Simulation summary

According to r2SCAN meta-GGA, ordered Sn0.375Ge0.3125Si0.3125 (space group P3m1, trigonal) (biaxial ε_∥ = -1%, (0001) plane) has a volume per atom of 25.8 Å3/atom.

According to DFT (PBEsol), SrFeSn3 (space group I4mm, tetragonal) has a net magnetic moment μ of 0.26 μ_B/atom.

At the PBEsol+DMFT level, Mn2Fe3Pt5 (space group P4/mmm) (remark: not the ground state) shows a maximum dynamically screened moment of a d shell in the paramagnetic state of 3.798 μ_B and a max. d-shell μ_inst of 3.926 μ_B.

At the HSE06 hybrid DFT level, HfRuBr6 (space group P-31m, trigonal) shows a computed minimum direct band gap of 2.792 eV.

At the r2SCAN meta-GGA level, LiNbO3-type ZnSnO3 (space group R3c) (-0.75% biaxial strain in the (11-20) plane) shows a hole effective mass (harmonic mean over directions) of 2.407 m0, a strain energy per atom of 1.354 meV/atom and an average in-plane normal stress (+ tensile, − compressive) of -2.377 GPa.

According to SCAN, B19 WIr (space group Pmma, orthorhombic) has an electronic density of states near the Fermi level (within about 0.2 eV) of 0.572 states/eV per atom and an average Fermi velocity of 5.660 10⁵ m/s.

At the DFT-LDA level, SrPb2N2 (space group P-3m1, trigonal) (in the SrCa2N2 lattice) shows a computed bandgap of 0.00 eV.

At the DFT (PBEsol) level, Ti2Al2WRu3 (space group P4mm) shows a K_0 of 218 GPa.

According to r²SCAN+rVV10, LaRuPtSi2 (space group P4/nmm, tetragonal) has an electronic density of states near the Fermi level (within about 0.2 eV) of 0.408 states/eV per atom.

According to HSE06 hybrid DFT, MgCd3Zn2Se6 (space group Cm, monoclinic) (biaxial ε_∥ = -1%, (001) plane) has a computed minimum direct band gap of 1.971 eV.

At the DFT (PBEsol) level, RuIrCo (space group P3m1, trigonal) (under 8 GPa pressure) shows a computed bandgap of 0.00 eV.

At the LAK level, L12 Pt3Al (biaxial ε_∥ = -1.6%, (110) plane) shows an electronic density of states near the Fermi level (within about 0.2 eV) of 0.655 states/eV per atom, an average Fermi velocity of 3.976 10⁵ m/s, a strain energy per atom of 8.748 meV/atom and an average in-plane normal stress (+ tensile, − compressive) of -5.739 GPa.

According to DFT-LDA, ordered Ga0.5Al0.5N (space group Cm, monoclinic) (biaxial ε_∥ = -2.4%, (001) plane) has a hole effective mass (harmonic mean over directions) of 0.610 m0.

According to PBEsol+DMFT, Hf2Fe2Zn (space group Immm) has a maximum dynamically screened moment of a d shell in the paramagnetic state of 0.353 μ_B, a max. d-shell μ_inst of 1.765 μ_B and a quasi-particle mass in units of the bare band mass of 1.357.

At the rSCAN level, FeAs (space group P63/mmc, hexagonal) (remark: not the ground state; doubtful: it includes the strain energy of another functional's geometry) shows an E_form of 0.02 eV/atom. As measured, FeAs (westerveldite, Pnma) has a formation enthalpy of -43.51 kJ/mol, or -0.2255 eV/atom (298.15 K).

According to BLYP, cubic K2SnCl6 (space group Fm-3m) has a volume per atom of 31.6 Å3/atom. Experimentally, K2SnCl6 (Fm-3m) has a volume of 27.64 Å³/atom (diffraction).

At the HLE17 level, CuAlSe2 (space group P42/m, tetragonal) shows a hole effective mass (harmonic mean over directions) of 1.137 m0.

At the SCAN+rVV10 level, In3Ga2PAs4 (space group Cm, monoclinic) shows a hole effective mass (harmonic mean over directions) of 0.064 m0.

At the MACE-MPA-0 (machine-learned potential) level, Pt2Co2GeSi3 (space group Pm, monoclinic) shows a volume per atom of 13.8 Å3/atom.

According to DFT (PBEsol), AlAsO4 (space group C2221, orthorhombic) (biaxial ε_∥ = -3%, (001) plane) has a hole effective mass (harmonic mean over directions) of 2.590 m0, a strain energy per atom of 4.246 meV/atom and an average in-plane normal stress (+ tensile, − compressive) of -1.189 GPa.

At the DFT (PBEsol) level, SrMgSn2Se4 (space group Cmmm, orthorhombic) (biaxial ε_∥ = -1.5%, (100) plane) shows a volume per atom of 25.2 Å3/atom.

According to r2SCAN meta-GGA, Au4Ag4Sn (space group I4/mmm, tetragonal) has an electronic density of states near the Fermi level (within about 0.2 eV) of 0.260 states/eV per atom.

At the DFT-LDA level, KNa2YCl6 (space group R3, rhombohedral) shows a volume per atom of 25.8 Å3/atom.

At the B1WC level, chalcopyrite MgSiP2 shows a computed bandgap of 2.05 eV. In experiments on MgSiP2 (I-42d), the band gap is 2.34 eV (chalcopyrite, UV-vis-NIR transmittance).

According to PET-MAD-S 1.6 (machine-learned potential), HfTiGe (space group P4/nmm, tetragonal) has an E_form of -0.73 eV/atom.

According to PET-OMat-S (machine-learned potential), NbCo (space group Pnma, orthorhombic) has an E_form of -0.05 eV/atom.

According to HSE06+D3, CO2 (space group P42/mnm) (started as P41212) (remark: doubtful: two programs disagree under rVV10) has an a of 4.344 Å.

At the HSE06 hybrid DFT level, Ru3MoN2 (space group P3m1, trigonal) (in the Ta3MoN2 lattice) (remark: doubtful: a control may not isolate what it is meant to, or may not be quite as described) shows an electronic density of states near the Fermi level (within about 0.2 eV) of 0.222 states/eV per atom.

At the PBE0 level, Na6AsPS8 (space group Pm, monoclinic) (under uniaxial strain of -1% in the [001] direction) shows a computed minimum direct band gap of 4.203 eV.

According to DFT (PBEsol), Sr2HfO4 (space group I4/mmm) (at 15 GPa) has a K_0 of 196 GPa.

According to PBEsol+D3(BJ), Cu4Al (space group P213, cubic) (biaxial ε_∥ = +3%, (001) plane) has a computed bandgap of 0.00 eV.

According to DFT (PBEsol), Mg4NiPdGe2 (space group P-6m2, hexagonal) has a volume per atom of 16.9 Å3/atom.